Computed values

## Co3Ti4W in P4/mmm, no. 123
MACE-MPA-0 (machine-learned potential) results
volume per atom: 13.9 Å³/atom

## PtTa in P4/mmm, no. 123, (1 0 1) slab, 4.6 Å film
r²SCAN results
average nearest-neighbour interatomic distance: 2.681 Å
film thickness measured between the outermost atomic centers: 2.723 Å
min. internuclear distance: 2.681 Å

## O2I in P21/c
r2SCAN+D3(BJ) results
lattice parameter along the a axis: 7.739 Å
b-axis lattice constant: 6.711 Å
c: 8.316 Å
experimental value: a = 8.483, b = 6.696, c = 8.33 Å (diffraction, on the paper's own axes)

## FInSe in C2/m, no. 12
r2SCAN+D3(BJ) results
formation energy from the elements: -1.60 eV atom⁻¹